Computed values

manganese (P6/mmm) was studied in DFT (PBE), where its highest magnetic moment on any atom equals 1.30 μ_B, its saturation magnetic polarisation J_s equals 0.00 T, its absolute value of the spin polarization at E_F equals 0.0 % and its energy advantage of parallel spin alignment over the best alternative arrangement equals -1 meV per magnetic atom. Experiment gives Mn (α, I-43m) an ordered moment of 0.5 μB (for Mn, neutron diffraction). Within DFT (r2SCAN), FePd (Fd-3m) is found to have a highest magnetic moment on any atom of 3.20 μ_B, a saturation magnetic polarisation J_s of 1.43 T, an absolute value of the spin polarization at E_F of 63 % and an energy advantage of parallel spin alignment over the best alternative arrangement of 88 meV per magnetic atom. As measured, FePd (CuAuI type, P4/mmm) has an ordered moment of 2.85 μB (for Fe). As measured, FePd (L1_0, P4/mmm) has a saturation magnetisation of 1.382 T (298 K). Within r2SCAN+U, bismuth nickelate (R3c) is found to have a highest magnetic moment on any atom of 1.33 μ_B and an absolute value of the spin polarization at E_F of 100 %. As measured, BiNiO3 (P-1) has an ordered moment of 1.76 μB (for Ni, 5 K, neutron powder diffraction). Cs2Cr7S8 (C2/m) was studied in DFT (r2SCAN), where its highest magnetic moment on any atom equals 3.44 μ_B, its saturation magnetic polarisation J_s equals 0.32 T and its energy advantage of parallel spin alignment over the best alternative arrangement equals -179 meV per magnetic atom. NiVReO6 (P4_2nm) was studied in DFT (r2SCAN), where its highest magnetic moment on any atom equals 1.55 μ_B, its saturation magnetic polarisation J_s equals 0.00 T and its absolute value of the spin polarization at E_F equals 100 %. Sr3YFe4O12 (Amm2) was studied in r2SCAN+U, where its highest magnetic moment on any atom equals 3.76 μ_B, its saturation magnetic polarisation J_s equals 0.35 T, its absolute value of the spin polarization at E_F equals 38 % and its energy advantage of parallel spin alignment over the best alternative arrangement equals -18 meV per magnetic atom. Within DFT (r2SCAN), Mn2ZnP2 (P-4m2) is found to have a highest magnetic moment on any atom of 3.90 μ_B, a saturation magnetic polarisation J_s of 0.00 T and an energy advantage of parallel spin alignment over the best alternative arrangement of -356 meV per magnetic atom. Within DFT (r2SCAN), KMnFeAs2 (P4_2/mmc) is found to have a highest magnetic moment on any atom of 3.58 μ_B, a saturation magnetic polarisation J_s of 0.00 T, an absolute value of the spin polarization at E_F of 0.0 % and an energy advantage of parallel spin alignment over the best alternative arrangement of -375.4 meV per magnetic atom. Li2MoCl4 (P4/mcc) was studied in r2SCAN+U+rVV10, where its highest magnetic moment on any atom equals 2.60 μ_B, its saturation magnetic polarisation J_s equals 0.00 T and its energy advantage of parallel spin alignment over the best alternative arrangement equals -456.3 meV per magnetic atom. LaEuO2Se (Cmcm) was studied in DFT (PBE), where its highest magnetic moment on any atom equals 6.10 μ_B, its saturation magnetic polarisation J_s equals 0.69 T, its absolute value of the spin polarization at E_F equals 100 % and its energy advantage of parallel spin alignment over the best alternative arrangement equals 20 meV per magnetic atom. LiEuAs (P6_3/mmc) was studied in DFT (r2SCAN), where its highest magnetic moment on any atom equals 6.87 μ_B, its saturation magnetic polarisation J_s equals 1.22 T, its absolute value of the spin polarization at E_F equals 100 % and its energy advantage of parallel spin alignment over the best alternative arrangement equals 13 meV per magnetic atom. K4CrAgP3 (P2_1/m) was studied in r2SCAN+rVV10, where its highest magnetic moment on any atom equals 3.11 μ_B, its saturation magnetic polarisation J_s equals 0.00 T and its energy advantage of parallel spin alignment over the best alternative arrangement equals -145 meV per magnetic atom.